First-principles data

compound; space group; system; method; volume [Å³/atom]; experiment
cubic Sr4Bi6O19; I23, cubic; -; r2SCAN; 16; -
triclinic CuNi7Ta16O48; P-1, triclinic; -; HSE06; 11; -
orthorhombic Co2TaTe2; Pbam, orthorhombic; -; r2SCAN+rVV10; 20; -
cubic HfIr2Zn; Fm-3m, cubic; -; r2SCAN; 15; -
monoclinic Hf12Sn3IrO32; C2, monoclinic; -; r2SCAN; 12; -
tetragonal Ba3InN; P4/mbm, tetragonal; -; r2SCAN; 35; -
Ca8Pt6BNF48; R-3; no spin; r2SCAN0; 14; -
Mg2Pd4CdTl; Pbam; -; r2SCAN; 17; -
monoclinic Fe4Ti2O9; Cc, monoclinic; -; r2SCAN; 10; -
HgF2; Fm-3m; -; r2SCAN+rVV10; 14; volume 14.17 Å³/atom (diffraction)
monoclinic LuSb15Br48; Cm, monoclinic; -; HSE06+D3; 31; -
monoclinic Mo12N8F; Cm, monoclinic; non-spin-polarized; r2SCAN; 11; -
cubic Tm3CdN; Pm-3m, cubic; -; r2SCAN; 21; -
monoclinic Ba2Co(PO4)2; P21/c, monoclinic; -; r2SCAN+U; 15; volume 14.55 Å³/atom (diffraction)
rhombohedral GaSn2Bi; R3m, rhombohedral; -; r2SCAN; 34; -
trigonal ordered Ga0.5Al0.5N; P3m1, trigonal; -; HSE06; 11; -
tetragonal CsLiUF8; I-4, tetragonal; -; r2SCAN; 18; -
Ag18CuN6Se5O18; P3; -; r2SCAN; 14; -
rhombohedral GeSbTe3; R-3, rhombohedral; -; r2SCAN+rVV10; 33; -
trigonal InNb6Te8; P-3, trigonal; -; r2SCAN; 25; -
Pb3O2Br2; Pnma; -; r2SCAN+rVV10; 25; volume 25.20 Å³/atom (diffraction)
monoclinic Zr2Mn3Ni4; C2/m, monoclinic; -; r2SCAN; 14; -
tetragonal LiBa2ScO4; P4/mmm, tetragonal; -; r2SCAN; 17; -
triclinic ScWO4; P-1, triclinic; -; HSE06+D3; 11; -